Calculations on potarite (PdHg) in P4/mmm (+1.5% biaxial strain in the (001) plane) with DFT (PBE) yield a lowest zone-center optical phonon frequency (negative if imaginary) of 113.2 1/cm.
Calculations on ZnSnPAs in No. 24 with PET-MAD-S 1.6 (machine-learned potential) yield a ΔEf of -0.27 eV per atom.
With vdW-DF-cx, we obtain for ScNb2VB4 in No. 1 (P1-ordered, unlike-pair fraction 50%) a computed bandgap of 0.00 eV.
With DFT (PBEsol), we obtain for Cs2NiO2 in No. 139 a net magnetic moment μ of 0.40 μB per atom.
With DFT (PBE), we obtain for ordered Hf0.5Zr0.5N in No. 129 a density of states within about 0.2 eV of the Fermi energy of 0.313 states/eV per atom.
With DFT-LDA, we obtain for CrPb2O5 in C2/m (-0.8% uniaxial strain along [100]) a cell volume per atom of 15.1 A^3/atom. Measurements on unstrained CrPb2O5 (C2/m) find a volume of 16.09 Å³/atom (diffraction).
Calculations on CoNi3Ge2Si2 in No. 6 (under biaxial strain of -1.2% in the (001) plane) with DFT (PBEsol) (remark: doubtful: the differences between the cells may be largely numerical noise or rounding) yield a density of states within about 0.2 eV of the Fermi energy of 0.283 states/eV per atom.
Calculations on ZrOHCl in Pmm2 with MS2 yield a density of states within about 0.2 eV of the Fermi energy of 0.481 states/eV per atom and a mean Fermi speed of 2.347 10⁵ m/s.